Computed values

1. 4H-SiC, at 4 GPa: GGA-PBEsol volume 10.2 Å³ per atom [measured: SiC (51-layer polytype, R3m) at ambient pressure: volume = 10.34 Å³/atom (diffraction)]
2. Sn₉Pb in C2, monoclinic, at 4 GPa: GGA-PBEsol volume 25.6 Å³ per atom